First-principles data

## Nb3CrC3 [R3m]
r2SCAN meta-GGA results
ΔHf: -0.5 eV atom⁻¹

## fct CoPt, spins parallel
DFT (PBEsol) results
average volume per atom: 13 Å3/atom
measured: CoPt (P4/mmm): volume = 13.34 Å³/atom (diffraction)

## Hf2FeN [P63/mmc, #194]
WC results
total magnetic moment per atom: 0.2 μB per atom

## TiIrCu4 [F-43m, #216], +2.4% biaxial strain in the (001) plane
DFT (PBEsol) results
electronic density of states near the Fermi level (within about 0.2 eV): 0.801 states/eV per atom
E(ε) − E(0): 14.19 meV/atom
direction-averaged in-plane stress σip (positive for tension): 7.386 GPa